Simulation summary

Task: estimate the PBE+D3(BJ) result for ordered SnS1.5Se0.5 [P3m1, no. 156] (-3% biaxial strain in the (11-20) plane).
Answer: lattice constant a 3.638 Å, lattice constant c 11.44 Å, density 5.114 g/cm³, mean distance to the nearest neighbour 2.570 Å, shortest distance from Se to its first shell of neighbours 2.655 Å and longest distance from Se to its first shell of neighbours 2.687 Å

Task: estimate the r2SCAN+D4 result for rock-salt TmAs.
Answer: volume 24.0 Å³ per atom
As measured, it has a volume of 23.28 Å³/atom (diffraction).

Q: What does PET-MAD-S 1.6 (machine-learned potential) give for LiInTe2 [P3m1, no. 156]?
A: The elastic constant C44 is 5.12 GPa, the Poisson's ratio (Hill average) is 0.332, the longitudinal speed of sound in a polycrystal is 2.735 km/s, the transverse speed of sound in a polycrystal is 1.372 km/s and the elastic Debye temperature is 143.1 K.

Task: estimate the LAK result for Si2GeSn [P-4m2].
Answer: calculated band gap 0.67 eV

Task: estimate the r2SCAN result for ZrTi3O8 [C222] (remark: doubtful: it includes the strain energy of another functional's geometry).
Answer: formation energy -3.39 eV per atom

Task: estimate the PBEsol result for Au2BiScO4 [P-3m1, no. 164] (-0.75% biaxial strain in the (0001) plane).
Answer: energy relative to the unstrained cell 0.733 meV/atom and mean in-plane stress, positive in tension -0.886 GPa

Q: What does PBE give for Zr2As3PS12 [Pm, no. 6] (+1.5% shear strain between [001] and [010]) (remark: doubtful)?
A: The static dielectric constant is 12.5.

Task: estimate the PBE result for VMoC2 [P4/mmm, no. 123].
Answer: volume 9.8 Å³ per atom

Q: What does HSEsol give for a nanosheet of ScInSe2Te (remark: doubtful)?
A: The ionization potential is 5.35 eV.

Q: What does LDA give for CuSn3O4 [P4mm, no. 99] (+1% biaxial strain in the (001) plane, other dimensions held)?
A: The density of states within about 0.2 eV of the Fermi level is 0.230 states/eV per atom.

Q: What does rev-vdW-DF2 give for CdI2-type PtSe2 (+2% uniaxial strain along [0001]) (remark: without LO-TO splitting)?
A: The highest zone-center phonon frequency is 220 cm⁻¹.

Q: What does WC give for NiMn [P-6m2, no. 187] (remark: not the ground state; doubtful)?
A: The formation energy is 0.05 eV per atom.

Task: estimate the SevenNet-0+D3(BJ) (machine-learned potential) result for Al5InAs3P3 [P1] (+3.6% uniaxial strain along [100], other dimensions held).
Answer: energy relative to the unstrained cell 11.57 meV/atom and uniaxial stress, positive in tension 4.533 GPa

Task: estimate the PBEsol result for RuCuNi [I4mm, no. 107].
Answer: density of states within about 0.2 eV of the Fermi level 1.222 states/eV per atom, mean Fermi velocity 2.850 10⁵ m/s, Drude plasma energy (mean over directions) 5.536 eV, Drude plasma energy (in the basal plane) 5.928 eV, Drude plasma energy (along c) 4.655 eV and resistivity times mean free path, ρλ (mean over directions) 6.005 10⁻¹⁶ Ω m²

Task: estimate the HSE03 result for CuAlC2O6 [R-3] (+1.5% biaxial strain in the (0001) plane, other dimensions held).
Answer: calculated band gap 3.29 eV

Q: What does rigid-ion Morse (force field) give for tetragonal GeO2 (+2% uniaxial strain along [100])?
A: The volume is 9.5 Å³ per atom.
When unstrained GeO2 (P42/mnm) is measured, the volume is 9.20 Å³/atom (diffraction).

Q: What does MACE-MPA-0 (machine-learned potential) give for NaCrSe2 [R-3m] (remark: without LO-TO splitting)?
A: The highest zone-center phonon frequency is 243 cm⁻¹.

Task: estimate the PBE result for BiGaAl2Sb4 [P-4m2, no. 115].
Answer: formation energy -0.02 eV per atom

Task: estimate the PBEsol result for SiC7 [P-43m, no. 215] (remark: without LO-TO splitting).
Answer: highest zone-center phonon frequency 1224 cm⁻¹

Q: What does PET-MAD-S 1.6 (machine-learned potential) give for Ta2NbWSe8 [P2/m, no. 10]?
A: The lowest optical phonon at the zone centre (negative if imaginary) is 48.49 cm⁻¹.

Task: estimate the PBE+U result for VGa3O6 [R3, no. 146].
Answer: net magnetic moment 0.00 μB per atom

Q: What does LDA give for AlTaO4 [I41md, no. 109]?
A: The calculated band gap is 2.54 eV.

Task: estimate the LDA result for h-BN [P63/mmc, no. 194] (+0.75% biaxial strain in the (0001) plane) (remark: without LO-TO splitting).
Answer: highest zone-center phonon frequency 1354 cm⁻¹
Experimentally, unstrained BN (hexagonal, AA' stacking, P63/mmc) has a highest zone-centre phonon of 1367 cm⁻¹ (infrared spectroscopy).

Task: estimate the GFN1-xTB (tight binding) result for Mo3TaS8 [P-6m2, no. 187] (remark: doubtful: it relaxed to a cell whose proportions differ from the given one's by over 8%).
Answer: density of states within about 0.4 eV of the Fermi level 0.215 states/eV per atom